Crystal; Symmetry; System; Functional; Remark; Result; experimental value
tungsten oxide (WO2); #194; -; rev-vdW-DF2; -; volume 12 Å³/atom; WO2 (P21/c): volume 11.09 Å³/atom (diffraction)
yttrium scandium indium nitride (YScInN3); #156; [11-20]–[0001] shear strain: +2.4%; PBE; -; "energy relative to the unstrained cell 1.858 meV/atom; shear stress 1.881 GPa"; -
strontium zirconium zinc antimonide (SrZrZn4Sb4); #10; -; PBEsol; -; density of states within about 0.2 eV of the Fermi level 0.450 states/eV per atom; -
ordered MgS0.5Se0.25Te0.25; #156; -; PBEsol; -; calculated band gap 1.3 eV; -
Si6GeSn5; #156; under biaxial strain of -3% in the (0001) plane, other dimensions fixed; HSE06; -; calculated band gap 0.0 eV; -
Re3TiS4Te4; #160; -; PBEsol; -; volume 21 Å³/atom; -
silver gold sulfide (AgAuS); #70; -; PBE+D3(BJ); doubtful: the gap is so narrow that the bands may be inverted; mean electron effective mass 0.18 m_e; -
potassium scandium titanium oxide (KScTi2O6); #123; at the lattice parameters of KScHf2O6; HSE06; -; calculated smallest direct gap 3.001 eV; -
ordered SnS0.75Se0.5Te0.75; #6; -; vdW-DF2; doubtful: it includes the strain energy of another functional's geometry; formation energy -0.1 eV/atom; -
HfGe2SiO8; #5; -; PET-OMat-S (machine-learned potential); -; bulk modulus 10 GPa; -
cesium silver lanthanum chloride (Cs2AgLaCl6); #225; -; PBE0@PBE; -; calculated band gap 6.0 eV; -
rock-salt KCl; Fm-3m; -; PBE; -; volume 33 Å³/atom; volume 31.08 Å³/atom (298 K, diffraction)